DFT results

With GGA-PBE, we obtain for a neutral copper-on-strontium antisite in SrCaCu2O4 (I4/mmm) (pure-element reservoirs, 32-atom supercell) a formation energy of 6.58 eV. With r²SCAN, we obtain for Ni2Cu3(001) surface (C2/m) (3.9 Å thin film) a work function of 4.61 eV. With SevenNet-l3i5 (machine-learned potential), we obtain for MnRe3Ni8In4 (Pm-3m) a volume of 14.1 Å³ per atom. Calculations on Ni5Au7AgIn3 (Amm2) with GGA-PBE yield a density of states within about 0.4 eV of the Fermi level of 0.631 states/eV per atom. With rSCAN, we obtain for a neutral hydrogen interstitial in anti-PbCl2-type Cs2Se (supercell of 24 atoms, under cesium-rich conditions) (remark: doubtful: it includes the strain energy of another functional's geometry) a formation energy of 1.56 eV. Calculations on ordered Hf0.5Zr0.5O2 (C2/m) with SevenNet-l3i5 (machine-learned potential) yield a volume of 14.5 Å³ per atom. Calculations on a freestanding sheet of ZrS2 (P6_3mc) (1 layer thick) with LDA yield an ionization potential of 6.56 eV. Experiment gives ZrS2 (P-3m1) an ionisation energy of 6.9 eV (single crystal, (001) face, photoemission threshold). With r2SCAN+rVV10, we obtain for a hafnium-on-zirconium substitution in Zr2CS MAX phase (1 of 16 replaced) (remark: doubtful: it includes the strain energy of another functional's geometry) a substitution energy of 0.09 eV. With PBE+D3(BJ), we obtain for a freestanding sheet of BiSbSTe2 (R3m) (2-layer stack) a calculated smallest direct gap of 0.586 eV. With GGA-PBE, we obtain for Ta2NbAl9(100) surface (C2/m) (13.6 Å thin film) (remark: doubtful: it includes the strain energy of another functional's geometry) a surface energy of 1.73 J/m². Calculations on MgBiSbO6 (P4_2nm) with LDA (remark: doubtful: it includes the strain energy of another functional's geometry) yield an energy of mixing from MgBi2O6 and MgSb2O6 in the P42/mnm structure of 2.944 meV/atom. With MACE-MPA-0+D3(BJ) (machine-learned potential), we obtain for ordered BaSe0.75S1.25 (P1) a volume of 30.8 Å³ per atom. Calculations on In3Sb3SeTe4S4 (Cm) with MACE-MPA-0+D3(BJ) (machine-learned potential) yield a formation energy of -0.35 eV per atom. Calculations on Nb2W3Mo2 (C2/m) with GGA-PBEsol yield a density of states within about 0.2 eV of the Fermi level of 0.453 states/eV per atom. With PET-OMat-S (machine-learned potential), we obtain for YAl2InN4 (Cmmm) a formation energy of -0.67 eV per atom. With MACE-MPA-0 (machine-learned potential), we obtain for Hf substituting for Fe in a sheet of FeCl3 (1 in 8) a substitution energy of -5.80 eV. Calculations on an indium-on-tin substitution (site 1 of 2) in PdAuSn8 (C2) (1 of 24 replaced) with r²SCAN yield a density of states within about 0.4 eV of the Fermi level of 0.369 states/eV per atom. With PBE+D3(BJ), we obtain for a freestanding sheet of HgI2-type ZnCl2 (5-layer stack) a mean distance to the nearest neighbour of 2.287 Å, a height between the outermost atoms of 24.31 Å and a mean spacing of the layers of 5.388 Å. With LDA, we obtain for Te5Se(100) surface (C2) (17.5 Å thin film) a calculated smallest direct gap of 0.555 eV. With GGA-PBEsol, we obtain for Ge3Si (Imm2) a volume of 22.0 Å³ per atom. Calculations on GeSiCSn (P3m1) with GGA-PBEsol yield a density of states within about 0.2 eV of the Fermi level of 0.075 states/eV per atom. With PET-OMat-S (machine-learned potential), we obtain for a neutral Zn-on-Mg antisite in Mg3ZnO4 (Pm-3m) (32-atom cell, from the pure elements) a formation energy of 2.82 eV. Calculations on full-Heusler FeCo2In with GGA-PBEsol yield a lattice constant a of 5.883 Å, a density of 9.414 g/cm³, a mean distance to the nearest neighbour of 2.547 Å and a shortest distance between two atoms of 2.547 Å. In experiments on FeCo2In (Fm-3m), a = 5.716 Å (diffraction). With GGA-PBE, we obtain for a germanium-on-indium substitution in In2AlP2Sb (I-4m2) (1 of 10 replaced) (remark: doubtful) a substitution energy of 0.78 eV. Calculations on Cd3Mg2ZnS4Se2 (P3m1) with HSE06 (remark: doubtful: it includes the strain energy of another functional's geometry) yield an energy of mixing from Cd3Zn3S4Se2 and Cd3Mg3S4Se2 in the P3m1 structure of -2.796 meV/atom. With PET-OMAD-S+D3(BJ) (machine-learned potential), we obtain for SiS2-type BeBr2 a volume of 24.4 Å³ per atom. Experiment gives it a volume of 26.77 Å³/atom (diffraction). With HSE06, we obtain for a phosphorus-on-selenium substitution (site 1 of 2) in SnPtS2Se2 (P3m1) (1 of 8 replaced) (remark: doubtful: the step to a band edge, which was taken from another method's bands, may not hold here) a calculated widest gap near the Fermi level of 0.691 eV and a calculated gap between filled and empty levels of 0.000 eV. Calculations on a neutral vacancy on the nitrogen sublattice in Zr2CN (R-3m) (supercell of 28 atoms) with GGA-PBE yield a density of states within about 0.4 eV of the Fermi level of 0.238 states/eV per atom. With MACE-MPA-0 (machine-learned potential), we obtain for FePd (P-6m2) a lowest optical phonon at the zone centre (negative if imaginary) of 116.5 cm⁻¹. With GGA-PBEsol, we obtain for a freestanding sheet of TiAsCl (P3m1) (2-layer stack) (remark: doubtful) an electron affinity of 4.59 eV. With r²SCAN, we obtain for ordered Hf0.5Zr0.5Cl4 (P2) (remark: doubtful: it includes the strain energy of another functional's geometry) an energy of mixing from HfCl4 and ZrCl4 in the P2/c structure of -0.034 meV/atom. With r2SCAN+D3(BJ)-ATM, we obtain for TiMo7N8 (P3m1) a density of states within about 0.4 eV of the Fermi level of 0.438 states/eV per atom.